DFT results

We ran r2SCAN+D3(BJ) on In3GaSb4 [Amm2] and found that its G_VRH is 24.02 GPa, its E_VRH is 61.69 GPa, its Poisson's ratio (Voigt–Reuss–Hill average) is 0.284, its Vickers hardness (empirical model) is 3.626 GPa, its longitudinal wave velocity of the polycrystalline aggregate is 3.740 km/s and its transverse wave speed c_T in a polycrystalline solid is 2.053 km/s.

When a 2D form of CdCl2-type NiCl2 (3L) is calculated with LDA, the ionization potential (IP) is 6.27 eV.

When hexagonal Zn3Al [P63/mmc, No. 194] is calculated with SevenNet-0 (machine-learned potential), the formation energy is 0.02 eV/atom.

We ran PBEsol on neutral V_Nb (next to 4 C and 2 N) in monoclinic Nb2Hf4C3N3 [Pm, No. 6] (24-site supercell, all Δμ = 0 relative to the elemental phases) and found that its ΔE_f is 4.50 eV.

When the (010) face of orthorhombic MoWTa [Fmm2, No. 42] (4.6 Å thick) is calculated with PET-OMat-S (machine-learned potential), the surface formation energy is 2.68 J/m2.

We ran rVV10 on orthorhombic ordered TiSe0.5S0.5 [Imm2, No. 44] (remark: doubtful) and found that its average Fermi velocity is 2.495 10⁵ m/s.

We ran r2SCAN+D3(BJ) on orthorhombic K4SbP2 [Cmcm, No. 63] (remark: doubtful: it includes the strain energy of another functional's geometry) and found that its energy of mixing ΔE_mix (reference states: K4Sb3 and K4P3, both in space group Cmcm) is 48.32 meV atom⁻¹.

Measurements on FeSe2 (Pnnm) find a volume of 16.51 Å³/atom (148 K, diffraction). We ran PET-OMat-S (machine-learned potential) on ferroselite (FeSe2) and found that its atomic volume is 16.6 A^3/atom.

In the lab, undoped LiCl (phase not stated) shows a band gap of 9.4 eV (minimum gap). We ran WC on Pb_Li in rhombohedral LiCl [R-3m, No. 166] ((111)-oriented, in-plane biaxial strain of +1%, 1 of 16 sites doped) and found that its calculated width of the largest electronic gap close to E_F is 3.959 eV and its calculated HOMO-LUMO gap is 0.000 eV.

We ran LDA on the (100) face of tetragonal YBiO2Te [I4mm, No. 107] (7.8 Å thick) and found that its E_vac − E_CBM is 2.93 eV.

We ran r2SCAN on neutral V_Se (site 1 of 3) in a sheet of ordered MoSe1.75S0.25 (supercell size: 36 atoms) (remark: doubtful) and found that its ionization potential (IP) is 5.55 eV.

We ran PBE on the (101) face of tetragonal Cu6Sr2P5 [I4/mmm, No. 139] (12.2 Å thick) and found that its density of states N(E) averaged over approximately E_F ± 0.2 eV is 0.271 states/eV per atom.

When neutral V_P (next to 1 Al and 3 Ga) in rhombohedral Al3GaP3As [R3m, No. 160] (supercell size: 32 atoms) is calculated with LDA, the mean radial displacement of the defect's first coordination shell (positive outward) is -0.141 Å and the maximum change in position of a host atom is 0.483 Å.

When cubic ordered Al0.75In0.25 [Pm-3m, No. 221] is calculated with PBEsol, the density of states N(E) averaged over approximately E_F ± 0.4 eV is 0.456 states/eV per atom.

When monoclinic InAlHgSe4 [C2, No. 5] is calculated with r2SCAN+D4, the calculated bandgap energy is 1.39 eV.

We ran PBEsol on Ge substituting for Si in Co2HfSi2 [I4/mmm] (1 in 10) and found that its cell length a is 3.697 Å, its unit cell dimension c is 9.561 Å, its avg. dopant–NN distance (5 neighbors) is 2.291 Å and its relative change in mean atomic volume is 0.785 %.

We ran PBEsol on the (100) face of tetragonal TiAg4S4 [I-42m, No. 121] (5.9 Å thick) and found that its ionization potential (IP) is 5.86 eV.

We ran r2SCAN+rVV10 on orthorhombic Ni2Co3Si10 [Immm, No. 71] (remark: doubtful: it includes the strain energy of another functional's geometry) and found that its formation energy is -0.44 eV/atom.

In experiments on TaS2 (P63/mmc), the volume is 19.18 Å³/atom (diffraction). We ran PBE+D3(BJ) on 2H-TaS2 and found that its atomic volume is 18.9 A^3/atom.

When rhombohedral Al2GaScO6 [R3, No. 146] is calculated with GW (G0W0@PBE), the calculated bandgap energy is 6.78 eV.

When Al_Sn (site 6 of 7) in trigonal Sn7Si5 [P3m1, No. 156] (14.3% Al doping) is calculated with PBE, the density of states N(E) averaged over approximately E_F ± 0.4 eV is 0.209 states/eV per atom.

We ran WC on a neutral H interstitial in LiF [I4/mmm] (under +0.5% of biaxial strain in the (001) plane, 32-atom cell, F-rich) (remark: doubtful: it includes the strain energy of another functional's geometry) and found that its ΔE_f is 3.49 eV.

When orthorhombic Y4O4TeSe [Cmmm, No. 65] is calculated with TASK (remark: doubtful), the electron effective mass is 2.83 m_0.

In the lab, MoTe2 (P63/mmc) shows an ionisation energy of 4.9 eV ((0001) face, photoemission). When a sheet of 2H-MoTe2 [P63/mmc] (1 layer) is calculated with LDA, the ionization potential (IP) is 5.15 eV.

We ran PBE0@PBE on trigonal AlIn2P3 [P3m1, No. 156] and found that its calculated width of the largest electronic gap close to E_F is 2.477 eV and its calculated HOMO-LUMO gap is 2.477 eV.

In the lab, SnSe2 (P-3m1) shows a band gap of 1.0 eV (n-type). When the (001) surface of SnSe2 [Fd-3m] (8.3 Å film) is calculated with HSE06@PBE, the calculated bandgap energy is 1.02 eV.

When trigonal AlLu2Y3O9 [P31m, No. 157] is calculated with PBEsol, the atomic volume is 12.7 A^3/atom.

We ran PBE+D3(BJ) on Hg_In in trigonal Ga3InSe3S [P3m1, No. 156] (1 of 4 replaced) and found that its substitutional energy is 1.27 eV.

We ran r2SCAN on a neutral Ba vacancy in BaAl2B2O7 [R32] (48-atom cell) and found that its total magnetic moment per cell is 2 Bohr magnetons and its maximum local spin moment is 0.163 Bohr magnetons.

We ran PBEsol on monoclinic VNb4Ta3C8 [Cm, No. 8] and found that its formation energy is -0.21 eV/atom.

Experiment gives SnS2 (2H polytype, hexagonal layered, P-3m1) an electron affinity of 4.16 eV (single crystal, (001) face, 300 K, IPES and XPS secondary electron cut-off). We ran PBE on the (001) face of cubic SnS2 [Fd-3m, No. 227] (10.5 Å thick) and found that its E_vac − E_CBM is 5.11 eV.

We ran r2SCAN+rVV10 on the (100) face of tetragonal Cu2LaGe2 [I4/mmm, No. 139] (8.5 Å thick) (remark: doubtful: it includes the strain energy of another functional's geometry) and found that its surface formation energy is 1.65 J/m2.